C15 NdMg2: theory against experiment

### Volume
| source | value | notes |
|---|---|---|
| DFT (PBE) | 27.25 Å³/atom | calculated |
| DFT (r2SCAN) | 27.25 Å³/atom | calculated |
| measured | 27.16 Å³/atom | diffraction |
| measured | 27.08 Å³/atom | diffraction |